Calculated properties

Cd5SeTe4 (R3m), Sb substituting for Te (site 4 of 4), 8.33% Sb / DFT (PBE) (remark: doubtful: the moment doesn't fit the electron count, so bands are partly filled on this k-mesh) / net spin magnetisation per cell 0.554 Bohr magnetons / maximum spin magnetic moment on a single atom 0.083 Bohr magnetons
diamond cubic Sn, (110) surface plane, 7.0 Å film, hydrogen-capped / DFT (PBE) / computed direct gap Eg,dir 0.692 eV [observed: bulk Sn (Fd-3m): band gap 0 eV (at an unstated temperature)]